First-principles data

1. HfNbTa6Si8 (hafnium niobium tantalum silicide) in Amm2: DFT (PBE) mean atomic volume 16.3 A^3/atom
2. AlInPAs in Cm: PBEsol+D3(BJ) mean atomic volume 23.4 A^3/atom
3. AlBN2 in R3m: DFT (PBEsol) mean atomic volume 8.2 A^3/atom
4. BiTeCl in P63mc: r²SCAN+rVV10 mean atomic volume 33.1 A^3/atom
5. NbAs in I41md: DFT (PBE) mean atomic volume 17.7 A^3/atom; vs expt.: volume 17.39 Å³/atom (diffraction)
6. La2BiAlO6 (lanthanum bismuth aluminum oxide) in R-3: MACE-MPA-0 (machine-learned potential) mean atomic volume 14.0 A^3/atom
7. Si2Ge3C7 in Cm: PET-MAD-S 1.6 (machine-learned potential) mean atomic volume 11.7 A^3/atom
8. face-centered cubic Mg: DFT (r2SCAN) mean atomic volume 22.6 A^3/atom; vs expt.: Mg (P63/mmc): volume 23.79 Å³/atom (diffraction)
9. Ti2TaRuO8 in Immm: MACE-MPA-0 (machine-learned potential) mean atomic volume 11.2 A^3/atom
10. ordered CsBr0.5Cl0.5 in Fm-3m: DFT (r2SCAN) mean atomic volume 38.1 A^3/atom
11. In3As2Sb in P3m1: DFT (PBEsol) mean atomic volume 30.3 A^3/atom
12. ordered PdGe0.5Si0.5 in Pmn21: MACE-MPA-0 (machine-learned potential) mean atomic volume 15.5 A^3/atom
13. LaOBiTe2 in P4/nmm: MACE-MPA-0 (machine-learned potential) mean atomic volume 29.6 A^3/atom
14. InGaAl2N4 (indium gallium aluminum nitride) in Pm: PET-OMAD-S (machine-learned potential) mean atomic volume 11.9 A^3/atom
15. 3C-GeC: PET-OMat-S (machine-learned potential) mean atomic volume 12.2 A^3/atom
16. InGaScY3N6 in Cm: MACE-MPA-0 (machine-learned potential) mean atomic volume 13.1 A^3/atom
17. ZrHfGe2O8 in I-4: DFT (PBE) mean atomic volume 10.7 A^3/atom
18. Cu3Au-type Ir3Hf: PET-MAD-S 1.6 (machine-learned potential) mean atomic volume 15.4 A^3/atom; vs expt.: volume 15.23 Å³/atom (diffraction)
19. VPdNi intermetallic in Imm2: DFT (PBE) mean atomic volume 13.0 A^3/atom
20. alpha-Ga2O3 in R-3c: DFT (PBEsol) mean atomic volume 9.7 A^3/atom; vs expt.: Ga2O3 (C2/m): volume 10.44 Å³/atom (273 K, diffraction)
21. PtNiCu2Al4 intermetallic in Pmm2: revPBE mean atomic volume 13.5 A^3/atom
22. ordered Hf0.75Zr0.25O2 in I-42m: DFT (PBEsol) mean atomic volume 11.0 A^3/atom
23. tetragonal SnSrO3 in I4/mcm: DFT (PBE) mean atomic volume 13.7 A^3/atom; vs expt.: SnSrO3 (Pnma): volume 13.07 Å³/atom (diffraction)
24. TiCoNi2Al2 intermetallic in Amm2: EAM (force field) (remark: doubtful: it relaxed to a cell whose proportions differ from the given one's by over 8%) mean atomic volume 13.6 A^3/atom
25. ZrV2N3 (zirconium vanadium nitride) in P-3m1: PET-MAD-S 1.6 (machine-learned potential) mean atomic volume 9.9 A^3/atom
26. GaP (gallium phosphide): DFT (r2SCAN) mean atomic volume 20.3 A^3/atom; vs expt.: volume 20.24 Å³/atom (diffraction)
27. AlGa3InScN6 in Cm: MACE-MPA-0 (machine-learned potential) mean atomic volume 12.7 A^3/atom
28. ordered Ge0.25Si0.75O2 in Immm: DFT (PBEsol) mean atomic volume 8.2 A^3/atom
29. Se3S5 in Cm: PBE+D3(BJ) mean atomic volume 21.5 A^3/atom
30. SiC3 in P-4m2: PET-OMat-S (machine-learned potential) mean atomic volume 8.1 A^3/atom
31. Al3GaP2As2 in Pm: PET-OMAD-S (machine-learned potential) mean atomic volume 21.6 A^3/atom
32. Ga2AlN3 (gallium aluminum nitride) in Immm: DFT-LDA mean atomic volume 8.9 A^3/atom